Simulation summary

Q: What does GGA-PBEsol give for RuO2 (P42/mnm)?
A: The bulk modulus B0 is 285 GPa.
As measured, it has a bulk modulus of 270 GPa (rutile, isothermal).

Q: What does HSE give for orthorhombic RuAl2 (Cmcm)?
A: The bulk modulus B0 is 183 GPa.

Q: What does PET-OMat-S (machine-learned potential) give for monoclinic Al2B2PAs3 (Cm)?
A: The bulk modulus B0 is 93 GPa.

Q: What does PET-MAD-S 1.6 (machine-learned potential) give for cubic Y2AuCu (Fm-3m)?
A: The bulk modulus B0 is 79 GPa.

Q: What does PET-OMat-S (machine-learned potential) give for tetragonal Ta5CoSi2 (P-4m2) (using the V5CoSi2 cell parameters)?
A: The bulk modulus B0 is 516 GPa.

Q: What does HSE03 give for L12 titanium trialuminide (Pm-3m)?
A: The bulk modulus B0 is 114 GPa.
In the lab, TiAl3 (I4/mmm) shows a bulk modulus of 97 GPa (ultrasonic pulse echo).

Task: estimate the HSE12 result for tetragonal MgLiP (P4/nmm).
Answer: bulk modulus B0 63 GPa

Q: What does GAM give for tetragonal ordered Mg0.5Hg0.5GeAs2 (I-4)?
A: The bulk modulus B0 is 44 GPa.

Task: estimate the r²SCAN result for trigonal Pt3CuAl2 (P3m1).
Answer: bulk modulus B0 182 GPa

Q: What does MACE-MPA-0 (machine-learned potential) give for trigonal K2NiCoH6 (P-3m1)?
A: The bulk modulus B0 is 31 GPa.

Q: What does GGA-PBEsol give for Ta3W3Ti2 (Immm)?
A: The bulk modulus B0 is 212 GPa.

Task: estimate the MACE-MPA-0+D3(BJ) (machine-learned potential) result for monoclinic MgGa2Se2S2 (C2).
Answer: bulk modulus B0 45 GPa

Q: What does r²SCAN give for WMo3 (Fm-3m) (at 5 GPa)?
A: The bulk modulus B0 is 306 GPa.

Task: estimate the HISS result for TaPd (P4/nmm).
Answer: bulk modulus B0 233 GPa

Task: estimate the PET-MAD-S 1.6 (machine-learned potential) result for orthorhombic Ga2AlAsN2 (C222_1).
Answer: bulk modulus B0 133 GPa

Q: What does SevenNet-l3i5 (machine-learned potential) give for rhombohedral Hf2VCr2N5 (R3m)?
A: The bulk modulus B0 is 226 GPa.